Calculated properties

When BaPtZn2Ge (I4mm) is calculated with r2SCAN meta-GGA, the bulk resistivity at room temperature is 25 μΩ·cm.
We ran PBEsol+DMFT on A15 Cr₃Si and found that its long-time d-shell moment in the paramagnet (maximum over sites) is 0.124 μB, its largest instantaneous d-electron local moment is 1.921 μB and its mass enhancement factor is 1.238.
We ran r2SCAN meta-GGA on GeSi6C7 (I-4m2) and found that its V/N is 11 Å3/atom.
When Rh8PdPt (P4/m) is calculated with MS-PBEl, the V/N is 14 Å3/atom.
We ran rVV10 on SnZnSeTe (P6₃mc, no. 186) and found that its hole effective mass (harmonic mean over directions) is 0.237 m_0, its shear modulus (VRH average) is 11.60 GPa, its VRH Young's modulus is 30.43 GPa, its elastic stiffness constant C11 is 63.60 GPa and its elastic stiffness constant C12 is 21.78 GPa.
We ran r2SCAN meta-GGA on ordered SnSe₀.₂₅Te₀.₇₅ (R3̄m, no. 166) and found that its lowest Γ-point phonon frequency excluding acoustic modes (imaginary reported as negative) is -49.95 cm^-1.
We ran SCAN+rVV10 on AgAlO₂ (I4̄2d, no. 122) and found that its relative energy vs. the R3̄m polymorph is 113.3 meV atom⁻¹.
We ran DFT-LDA on CrIr₃ (Pm3̄m, no. 221) and found that its near-Fermi-level density of states (DOS, window half-width ≈ 0.4 eV) is 0.832 states/eV per atom, its spin polarization near the Fermi level is 31.55 % and its largest local spin magnetic moment μ_spin is 1.394 μB.
We ran SCAN+rVV10 on Ba2BiSbO6 (R-3) and found that its V/N is 16 Å3/atom. Experiment gives Ba2BiSbO6 (R-3) a volume of 15.66 Å³/atom (diffraction).
When InBi₂AsTa₄O₁₆ (P1, no. 1) is calculated with r2SCAN meta-GGA, the εs is 38.
When Ba₂NiAgAs₂ (P6̄m2, no. 187) is calculated with r2SCAN meta-GGA, the crystal density is 6.267 g/cm³, the average distance from each atom to its closest neighbor is 2.820 Å, the length of lattice vector a is 4.387 Å, the c lattice constant is 9.398 Å and the Ag-site bond length averaged over the 3 nearest neighbours is 2.533 Å.
We ran HSE06 hybrid DFT on Ni₄Zn₃Al (I4/mmm, no. 139) (at 7.5 gigapascals) and found that its near-Fermi-level density of states (DOS, window half-width ≈ 0.2 eV) is 0.262 states/eV per atom.
When Zr2Pd2AlSb (I-42d) is calculated with DFT (PBEsol) (remark: doubtful), the εs is 25.
When Au₄AgIn (C2/m, no. 12) (uniaxial [001] strain of +1.6%) is calculated with r2SCAN meta-GGA (remark: without LO-TO splitting), the maximum zone-center phonon frequency (no LO-TO splitting) is 145 cm^-1.
When SnGe5 (P3m1) (at 6 GPa) is calculated with r2SCAN meta-GGA, the near-Fermi-level density of states (DOS, window half-width ≈ 0.2 eV) is 0.020 states/eV per atom.
When Rb2MgZnF6 (Fm-3m) is calculated with r2SCAN meta-GGA, the electron effective mass is 0.51 m_0.
We ran mTASK on MgTiIrGa (F4̄3m, no. 216) (uniaxial [111] strain of +1%) and found that its calculated Eg is 1.4 eV.
We ran r2SCAN meta-GGA on Al2HF5 (C2) and found that its bulk modulus B is 44 GPa.
We ran SOGGA on HfNi₃ (Pm3̄m, no. 221) and found that its bulk modulus B is 205 GPa.
When Al₅As₃Se₃ (Pmm2, no. 25) is calculated with DFT (PBEsol), the hole effective mass (harmonic mean over directions) is 0.848 m_0, the shear modulus (VRH average) is 26.05 GPa, the VRH Young's modulus is 66.24 GPa, the ν_VRH is 0.272 and the longitudinal sound velocity vl (polycrystalline) is 4.686 km/s.
When Ti2Sn (P63/mmc) (-1.5% biaxial strain in the (0001) plane) is calculated with HSE12, the lowest Γ-point phonon frequency excluding acoustic modes (imaginary reported as negative) is 99.33 cm^-1.
We ran mBEEF on NaPt₃B (P6/mmm, no. 191) and found that its formation energy from the elements is -0.5 eV per atom.
We ran r2SCAN meta-GGA on BeCd2Zn2Te5 (Imm2) and found that its electron effective mass is 0.13 m_0.
When Mg₂GeO₄ (Fd3̄m, no. 227) (-1% isotropic strain within the (001) plane) is calculated with DFT-LDA, the calculated minimum direct band gap is 3.541 eV. As measured, Mg2GeO4 (spinel, Fd-3m) has an optical gap of 5.1 eV (film, spectroscopic ellipsometry).